{"formula": "tetragonal Co2Ag(1 1 0) slab", "sg": "I4/mmm, no. 139", "case": "t_film = 7.5 Å", "xc": "PBEsol", "density of electronic states g(E) within roughly 0.2 eV on either side of the Fermi level [states/eV per atom]": 0.804, "degree of spin polarisation around EF [%]": -65.02, "maximum site-projected spin moment [μB]": 1.779}
{"formula": "SnPb3O4", "sg": "I4mm", "case": "sheet, 1 layer", "xc": "rVV10", "remark": "doubtful", "ionization potential (IP) [eV]": 4.47}
{"formula": "In2BAs3", "sg": "P3m1", "case": "Ge substituting for B, under +3% of biaxial strain in the (0001) plane (on the ordered crystal's own axes), 1 in 4", "xc": "PBE", "remark": "doubtful: the cells may differ in a second way, such as a distortion that only some of them made, so their differences needn't come from the stated change", "density of electronic states g(E) within roughly 0.4 eV on either side of the Fermi level [states/eV per atom]": 0.146}
{"formula": "wurtzite zinc(II) oxide", "xc": "PBEsol", "a-axis lattice constant [angstrom]": 3.237, "c lattice constant [angstrom]": 5.227, "observed": "a = 3.249, c = 5.205 Å (hexagonal)"}
{"formula": "orthorhombic NbV3O8", "sg": "Pmm2, no. 25", "case": "N substitutional on O (N_{O}) (site 1 of 6), 6.25% N doping", "xc": "vdW-DF-cx", "density of electronic states g(E) within roughly 0.4 eV on either side of the Fermi level [states/eV per atom]": 0.354, "degree of spin polarisation around EF [%]": 57.63, "net μ_spin per cell [μB]": 6.542, "maximum site-projected spin moment [μB]": 1.103}
{"formula": "trigonal InAl2AsSb2(11-20) slab", "sg": "P3m1, no. 156", "case": "t_film = 4.4 Å", "xc": "HSE06", "ionization potential (IP) [eV]": 5.61}
{"formula": "orthorhombic HfMoO5", "sg": "Pmn21, no. 31", "xc": "PBE", "me* [m_e]": 1.08}
{"formula": "antimony(III) telluride (Sb2Te3)", "case": "2D form", "xc": "r2SCAN", "ionization potential (IP) [eV]": 5.13}
{"formula": "rock-salt lead(II) selenide", "sg": "Fm-3m, no. 225", "xc": "PBEsol", "longitudinal sound velocity vl (polycrystalline) [km s⁻¹]": 3.346, "speed of sound (shear waves, polycrystal) [km s⁻¹]": 1.881, "Debye temperature (elastic) [K]": 204.3, "observed": "longitudinal speed of sound = 3200 m/s, or 3.2 km/s (300 K, ultrasonic pulse-echo), transverse speed of sound = 1760 m/s (NaCl type), Debye temperature = 138 K (200 K, calorimetric)"}
{"formula": "tetragonal CdZn2S3(1 0 0) slab", "sg": "I-4m2, no. 119", "case": "t_film = 7.9 Å", "xc": "HSE06@PBE", "computed min. direct gap [eV]": 2.966}
{"formula": "gamma-cuprous chloride", "xc": "PET-OMat-S (machine-learned potential)", "atomic volume [A^3/atom]": 19.7, "observed": "volume = 19.90 Å³/atom (diffraction)"}
{"formula": "Bi2Sb4Se2Te7", "sg": "C2/m", "case": "sheet, 1 layer", "xc": "PBE+D3(BJ)", "ΔEf [eV/atom]": -0.11}
{"formula": "alpha-boron trioxide", "case": "neutral O vacancy (V_{O}) (site 2 of 2), periodic cell with 45 atoms", "xc": "HSE06@PBE", "computed widest gap in the density of states around EF [eV]": 6.944, "computed gap between the highest occupied and lowest unoccupied levels [eV]": 6.944, "observed": "undoped B2O3 (α, hexagonal, P3121): band gap = 9.0 eV"}
{"formula": "2H-niobium disulphide", "sg": "P63/mmc, no. 194", "case": "2D form, 2 layers thick", "xc": "LDA", "E_vac − EF [eV]": 6.32}
{"formula": "rhombohedral BiSbSe2Te", "sg": "R3m, no. 160", "xc": "r²SCAN+D3(BJ)", "computed VBM–CBM gap [eV]": 0.57, "observed": "BiSbSe2Te (phase not stated): band gap = 0.3 eV (single crystal, approximate, bulk gap of topological insulator)"}
{"formula": "cubic NbCoPb(1 1 0) slab", "sg": "F-43m, no. 216", "case": "t_film = 10.6 Å", "xc": "LDA", "E_vac − E_CBM [eV]": 4.52}
{"formula": "Cd3Hg3S2Se4", "sg": "P3m1", "case": "neutral Hg vacancy (site 2 of 3), 36-atom cell", "xc": "HSE03", "remark": "doubtful", "net μ_spin per cell [μB]": 0.000}
{"formula": "rhombohedral ordered NiGe0.25Si0.75", "sg": "R3, no. 146", "case": "Pb substitutional on Ge (Pb_{Ge}), 1 in every 4 substituted", "xc": "PET-OMAD-S (machine-learned potential)", "remark": "doubtful: it relaxed to a cell whose proportions differ from the given one's by over 8%", "energy of substitution [eV]": 2.05}
{"formula": "tellurium-I(0001) slab", "case": "t_film = 6.0 Å", "xc": "HSE06", "computed VBM–CBM gap [eV]": 0.73, "observed": "Te (P3121): band gap = 0.34 eV (at 10 K, by optical absorption, on a single crystal)"}
{"formula": "HfLiGa", "sg": "P-6m2", "case": "(11-20) surface, 4.4 Å film", "xc": "PBEsol", "computed VBM–CBM gap [eV]": 0.00}
{"formula": "half-Heusler TiPtSn", "case": "vanadium substitutional on Ti, 1 in every 8 substituted", "xc": "PBEsol", "energy of substitution [eV]": 1.84}
{"formula": "rock-salt silver(I) chloride(0 0 1) slab", "case": "t_film = 22.2 Å", "xc": "r2SCAN", "average distance from each atom to its closest neighbor [angstrom]": 2.755, "film thickness measured between the outermost atomic centers [angstrom]": 19.56, "minimum nearest-neighbour distance [angstrom]": 2.714}
{"formula": "cubic RuRhAgAl(1 1 0) slab", "sg": "F-43m, no. 216", "case": "t_film = 8.7 Å", "xc": "PW91", "E_vac − EF [eV]": 4.70}
{"formula": "monoclinic In2AlN2As", "sg": "Pm, no. 6", "xc": "r2SCAN", "density of electronic states g(E) within roughly 0.4 eV on either side of the Fermi level [states/eV per atom]": 0.091}
{"formula": "monoclinic LaYNb2O8", "sg": "C2, no. 5", "case": "H substitutional on O (H_{O}) (site 1 of 4), 12.5% H doping", "xc": "revPBE", "remark": "doubtful: the run may have ended in a false, metastable or unconverged electronic or spin state", "net μ_spin per cell [μB]": 0.001, "maximum site-projected spin moment [μB]": 0.000}
{"formula": "orthorhombic ordered AlP0.25As0.75", "sg": "Amm2, no. 38", "case": "Hg substitutional on Al (Hg_{Al}) (next to 2 As and 2 P), 1 in every 32 substituted", "xc": "PBE", "remark": "doubtful: it includes the strain energy of another functional's geometry", "energy of substitution [eV]": 1.78}
{"formula": "rhombohedral ordered Mg0.5Zn0.5O", "sg": "R-3m, no. 166", "case": "neutral Zn vacancy (V_{Zn}), biaxially strained by -3% in the (0001) plane ({111} in cubic notation), cell of 28 atoms", "xc": "LDA (VWN)", "remark": "doubtful: the moment doesn't fit the electron count, so bands are partly filled on this k-mesh", "net μ_spin per cell [μB]": 0.722, "maximum site-projected spin moment [μB]": 0.048}
{"formula": "WReCo2P2", "sg": "Pmn21", "case": "(100) surface, 7.6 Å film", "xc": "PBE", "specific surface energy [J/m2]": 2.37}
{"formula": "hexagonal ordered W0.25Mo0.75S2", "sg": "P-6m2, no. 187", "case": "neutral W vacancy (V_{W}), periodic cell with 48 atoms", "xc": "GFN1-xTB (tight binding)", "remark": "doubtful: it relaxed to a cell whose proportions differ from the given one's by over 8%", "computed widest gap in the density of states around EF [eV]": 0.252, "computed gap between the highest occupied and lowest unoccupied levels [eV]": 0.252}
{"formula": "AgCu2Sn", "sg": "P-6m2", "case": "(11-20) surface, 6.1 Å film", "xc": "PBEsol", "remark": "doubtful: the cells may differ in a second way, such as a distortion that only some of them made, so their differences needn't come from the stated change", "specific surface energy [J/m2]": 0.98}
{"formula": "eta-AuSn4(0 1 0) slab", "sg": "Ccce, no. 68", "case": "t_film = 11.8 Å", "xc": "optB88-vdW", "remark": "doubtful: it includes the strain energy of another functional's geometry", "specific surface energy [J/m2]": 0.53}
{"formula": "rhombohedral GeBi2Se4", "sg": "R3m, no. 160", "case": "2D form, 1-layer slab", "xc": "rev-vdW-DF2", "average distance from each atom to its closest neighbor [angstrom]": 2.834, "thickness between the outermost atoms [angstrom]": 10.66, "a-axis lattice constant [angstrom]": 4.071}